formula & symmetry & system & experimental value & method & remark & result \\
\hline
KRbMn2O3 & R-3m & at 3 GPa & - & DFT-LDA & - & electronic density of states near the Fermi level (within about 0.2 eV) 0.444 states/eV per atom; spin polarization ratio near the Fermi energy -5.63 %; largest atomic spin magnetic moment 3.830 Bohr magnetons \\
B2 FeCo & - & - & saturation moment per atom = 2.4 μB (nearly complete atomic order) & GGA-PBEsol & - & magnetization M 2.25 Bohr magnetons per atom \\
AlInN2 & Pm & Pm order with 56% unlike pairs & - & PBEsol+D3 & doubtful: it includes the strain energy of another functional's geometry & configurational energy relative to the ordered Pm structure containing 44% unlike pairs 20.66 meV per atom \\
Al$_3$Rh & Pm$\bar{3}$m & -1% uniaxial strain parallel to [111] & - & GGA-PBE & - & calculated VBM–CBM gap 0.00 eV \\
FeYB$_2$ & Pnma & - & - & GGA-PBE & - & formation enthalpy -0.48 eV/atom \\
PbBaAsBr & Pmm2 & lattice fixed to that of BaPbAsI & - & DFT-LDA & doubtful: the gap is so narrow that the bands may be crossed or inverted & calculated min. direct gap 0.998 eV \\
GeSc2Te4 & Cccm & - & - & SevenNet-0 (machine-learned potential) & - & G$_H$ 18.25 GPa; Young's modulus E in the Hill approximation 47.44 GPa; highest zone-center phonon frequency of the computed cell 189.2 cm^-1; energy relative to the I$\bar{4}$m2 ordering 15.26 meV per atom \\
FeCuBaYO$_5$ & P4mm & ε$_{biax}$ = +1.2% in the (001) plane & - & GGA-PBEsol & - & electronic density of states near the Fermi level (within about 0.2 eV) 0.249 states/eV per atom; spin polarization ratio near the Fermi energy 1.28 %; largest atomic spin magnetic moment 3.465 Bohr magnetons; strain-induced change in total energy 3.686 meV per atom; mean in-plane stress (negative in compression) 4.195 GPa \\
Pd & Fm-3m & - & volume = 14.75 Å³/atom (diffraction) & GGA-PBE & - & atomic volume 15.5 A^3/atom \\
Pb$_2$Si$_3$Ge$_5$ & I$\bar{4}$m2 & lattice fixed to that of Sn$_2$Si$_3$Ge$_5$ & - & GGA-PBEsol & - & average nearest-neighbor distance 2.452 Å; avg. NN distance at the Pb site (4 neighbors) 2.634 Å \\
Al$_2$YLaO$_6$ & P4/mmm & - & - & MACE-MPA-0 (machine-learned potential) & - & single-crystal elastic constant C44 136.0 GPa; ν (Hill average) 0.238; longitudinal sound speed in the polycrystalline material 7.817 km s⁻¹; shear sound speed (polycrystalline) 4.583 km s⁻¹; Debye temperature from elastic constants 686.8 K \\
SnSi$_2$S$_6$ & C2 & - & - & PW91 & - & calculated VBM–CBM gap 1.40 eV \\
GeSn$_2$C$_3$ & P3m1 & - & - & MACE-MPA-0 (machine-learned potential) & doubtful: it includes the strain energy of another functional's geometry & formation enthalpy 0.86 eV/atom \\
NbNa$_3$O$_8$ & I$\bar{4}$2m & - & - & r2SCAN meta-GGA & - & calculated VBM–CBM gap 3.27 eV \\
AlWNb & P$\bar{6}$m2 & - & - & r2SCAN meta-GGA & - & lowest zone-center optical phonon frequency (negative if imaginary) -225.8 cm^-1 \\
Cr$_2$BiYO$_6$ & R3 & - & - & BLYP & - & largest atomic spin magnetic moment 2.801 Bohr magnetons \\
SnAl2HfO6 & R3 & - & - & MACE-MPA-0 (machine-learned potential) & - & bulk modulus B 159 GPa \\
ZnCdMgO$_3$ & Cm & - & - & GGA-PBE & - & calculated min. direct gap 0.784 eV \\
A15 IrTi$_3$ & Pm$\bar{3}$n & ε$_{biax}$ = -3% in the (111) plane & - & r2SCAN meta-GGA & - & electronic density of states near the Fermi level (within about 0.2 eV) 1.136 states/eV per atom; strain-induced change in total energy 12.45 meV per atom; mean in-plane stress (negative in compression) -6.309 GPa \\
AlGaS$_3$ & Cc & ε$_{biax}$ = -0.75% in the (001) plane & - & PBE0@PBE & - & calculated min. direct gap 4.107 eV \\
β-Si$_3$N$_4$ & - & ε$_{biax}$ = +1.6% in the (0001) plane & - & GGA-PBEsol & - & relative change in the (0001) interplanar spacing -0.617 % \\
ZnCd$_2$MgO$_4$ & P3m1 & - & - & SevenNet-0 (machine-learned potential) & - & bulk modulus B 102 GPa \\
CdCl2-type CoCl$_2$ & R$\bar{3}$m & +0.8% uniaxial strain parallel to [11$\bar{2}$0] & - & vdW-DF-C09 & without LO-TO splitting & highest-frequency Γ mode without LO–TO splitting 274 cm^-1 \\
CoIr & R$\bar{3}$m & - & - & r2SCAN+rVV10 & not the ground state & electronic density of states near the Fermi level (within about 0.2 eV) 1.138 states/eV per atom; average v$_F$ 3.986 10⁵ m/s; spin polarization ratio near the Fermi energy -48.05 %; largest atomic spin magnetic moment 2.105 Bohr magnetons \\
RbPb2I5 & I4/mcm & at 2 GPa & - & GGA-PBEsol & - & atomic volume 34.5 A^3/atom \\
AlScN$_2$ & R$\bar{3}$m & ε$_{biax}$ = +2% in the (11$\bar{2}$0) plane & - & GGA-PBE & doubtful & CBM effective mass 0.39 m0 \\
VMnNaF$_6$ & P4$_2$nm & ε$_{biax}$ = +1% in the (001) plane & - & LAK & doubtful: the run may have ended in a false, metastable or unconverged electronic or spin state & electronic density of states near the Fermi level (within about 0.4 eV) 0.345 states/eV per atom; spin polarization ratio near the Fermi energy 100 % \\
Cu$_2$TlBr$_3$ & Cmcm & lattice fixed to that of CsCu$_2$Br$_3$ & - & GGA-PBE & doubtful & CBM effective mass 0.36 m0 \\
MoZrSe$_5$ & I4mm & - & - & PET-MAD-S 1.6 (machine-learned potential) & - & lowest zone-center optical phonon frequency (negative if imaginary) -44.33 cm^-1 \\
LiAsSe2 & R-3m & - & - & PET-OMat-S (machine-learned potential) & - & G$_H$ 27.27 GPa; Young's modulus E in the Hill approximation 67.58 GPa; single-crystal elastic constant C11 93.23 GPa; single-crystal elastic constant C12 26.95 GPa; single-crystal elastic constant C13 21.11 GPa; single-crystal elastic constant C33 68.73 GPa \\
ZnMg$_2$O$_3$ & P$\bar{3}$m1 & - & - & GLLB-SC & - & hole effective mass (harmonic mean over directions) 1.237 m0 \\
rock salt CeSb & - & ε$_{biax}$ = -2% in the (001) plane & unstrained CeSb (field-aligned paramagnetic phase above the 1/3 plateau, Fm-3m): saturation moment per atom = 1 μB (single crystal, SQUID magnetometry) & GGA-PBEsol & - & magnetization M 0.34 Bohr magnetons per atom \\